First-principles data

According to LDA, C54-titanium disilicide (001) (8.5 Å slab) has a work function φ of 3.95 eV. In the lab, TiSi2 (Fddd) shows a work function of 3.95 eV.
At the LDA level, a (111) thin film of ZnLi (thickness: approx. 14 Å) shows a D(E) averaged from about 0.2 eV below to about 0.2 eV above E$_{F}$ of 0.407 states/eV per atom.
According to HSE06, SnBeAs$_{2}$ (11-20) in R3m, No. 160 (6.0 Å slab) has an E$_{vac}$ − E$_{CBM}$ of 5.29 eV.
At the r2SCAN level, silver tetrathiophosphate (100) in Pmn2$_{1}$, No. 31 (11.3 Å slab) shows an ionization potential of 5.81 eV.
At the PBEsol level, Si$_{2}$GeC in P-4m2, No. 115 (remark: doubtful: the cell and its end members may not have kept one structure) shows an enthalpy of mixing ΔH$_{mix}$ from the F-43m end members SiGe and SiC of 406.4 meV/atom.
According to PBEsol, a neutral Au-on-Cu antisite in L12 AuCu3 in Pm-3m (32-atom cell) has a mean outward displacement of first-shell atoms from the defect site of 0.053 Å and a maximum atomic displacement in the host lattice of 0.077 Å.
At the r2SCAN level, CuCoAl$_{2}$ (110) in P4/mmm, No. 123 (8.0 Å slab) shows a D(E) averaged from about 0.2 eV below to about 0.2 eV above E$_{F}$ of 0.532 states/eV per atom.
At the LDA level, SnGeSb$_{2}$Te$_{5}$ (010) in Cm, No. 8 (6.2 Å slab) shows an E$_{vac}$ − E$_{CBM}$ of 3.90 eV.
At the PBEsol level, wurtzite magnesium telluride (10-10) in P6$_{3}$mc, No. 186 (4.0 Å slab) shows an E$_{vac}$ − E$_{CBM}$ of 2.97 eV.
At the SCAN level, a N$_{O}$ center (next to 3 In and 1 Zn) in indium gallium zinc oxide in R3m, No. 160 (25% N substitution) shows a computed largest E$_{g}$ near the Fermi energy of 0.289 eV and a computed energy of the lowest unoccupied state relative to the highest occupied state of 0.000 eV. Experiment gives undoped InGaZnO4 (phase not stated) a band gap of 3.4 eV.
According to PBE, the (001) surface of rock-salt YAs in Fm-3m (11.7 Å film) has a surface formation energy of 0.66 J/m2.
At the HSE03 level, CsRbFCl in P4mm shows a computed E$_{g}$ of 5.97 eV.
At the PBE level, a neutral P-on-Ga antisite in Ga4P3N in P-43m (32-atom cell) (remark: doubtful) shows a D(E) averaged from about 0.4 eV below to about 0.4 eV above E$_{F}$ of 0.035 states/eV per atom.
According to MACE-MPA-0 (machine-learned potential), a neutral O vacancy (site 2 of 10) in Ta3NbO10 in Pm (28-atom cell, from the pure elements) has a ΔE$_{f}$ of 4.94 eV.
At the r2SCAN level, C11b CuHf$_{2}$ (001) (5.6 Å slab) shows a work function φ of 3.80 eV.
At the PBE level, a Sn$_{P}$ center in beta-trilithium phosphate (substitution level 1/4) shows a cell length a of 6.259 Å, a unit-cell edge length b of 5.414 Å, a cell length c of 4.950 Å, a mean distance between the dopant and its 4 nearest neighbours of 1.972 Å and a relative change in volume per atom of 5.592 %.
According to RPBE, BAlN$_{2}$ (010) in Pmn2$_{1}$, No. 31 (15.1 Å slab) has an ionization potential of 4.58 eV.
At the MACE-MPA-0 (machine-learned potential) level, AlGaSb$_{2}$ in Cm, No. 8 shows an enthalpy of formation of -0.17 eV atom⁻¹.
According to PET-OMat-S (machine-learned potential), a neutral Au interstitial in Au5Cd8 in I-43m (26-atom cell, Cd-rich) has a ΔE$_{f}$ of 0.29 eV.
According to PBE, Br substituting for Te (site 2 of 3) in a sheet of Bi2Sb2Se3Te3 (1 in 6) (remark: doubtful: it includes the strain energy of another functional's geometry) has a ΔE$_{sub}$ of -0.31 eV.
At the LDA level, Sn$_{4}$Au in Ccce, No. 68 shows a mean atomic volume of 24.1 Å³ per atom. When Sn4Au (Aea2) is measured, the volume is 24.84 Å³/atom (diffraction).
At the PBEsol+D3(BJ) level, an atomically thin sheet of 4H-tin(IV) sulfide (1 layer thick) shows a computed E$_{g}$ of 1.53 eV. Experiment gives bulk SnS2 (4-layer polytype, P63mc) a band gap of 2.22 eV (optical absorption).
At the PBEsol level, NaCl-type lutetium monobismuthide (001) (15.3 Å slab) shows a surface formation energy of 0.59 J/m2.
At the PBE level, a Mg$_{In}$ center (next to 1 As, 1 P and 2 Sb) in Al$_{2}$In$_{2}$SbPAs$_{2}$ in Pm, No. 6 (25% Mg substitution) shows a computed energy of the lowest unoccupied state relative to the highest occupied state of 0.000 eV.
According to PBE+D3(BJ), an atomically thin sheet of WSSe in P-3m1, No. 164 (1 layer thick) (remark: doubtful) has an ionization potential of 5.77 eV.
According to PBE, a neutral H$_{i}$ center in Zr$_{4}$HfC$_{2}$N$_{3}$ in Cm, No. 8 (30-atom host supercell, chemical potentials taken from the elemental phases) has a ΔE$_{f}$ of 1.24 eV.
According to PBE, Sn$_{2}$ZrHfO$_{8}$ in P222, No. 16 has a CBM effective mass of 0.44 m_0.
At the rVV10 level, N substituting for O (site 2 of 3) in MoO3-II in P21/m (1 in 24) shows a ΔE$_{sub}$ of 4.49 eV.
At the PBEsol level, a Cu$_{Zn}$ center (site 3 of 3) in ZnCdSSe in P3m1, No. 156 (substitution level 1/9) shows a cell length a of 3.989 Å, a cell length c of 20.29 Å, a mean distance between the dopant and its 4 nearest neighbours of 2.357 Å and a relative change in volume per atom of -1.035 %.
At the PET-OMat-S+D3(BJ) (machine-learned potential) level, Cd substituting for Ga in InGaSe2 in R3m (1 in 7) shows a ΔE$_{sub}$ of 0.40 eV.
At the rev-vdW-DF2 level, a neutral V$_{Ge}$ center (site 2 of 2) in ScGe$_{2}$SbTe$_{5}$ in P3m1, No. 156 (36-atom simulation cell) shows a mean outward displacement of first-shell atoms from the defect site of -0.052 Å and a maximum atomic displacement in the host lattice of 0.354 Å.
At the PBE+D4 level, AlGaInAs$_{3}$ (11-20) in P3m1, No. 156 (4.1 Å slab) shows an ionization potential of 5.32 eV.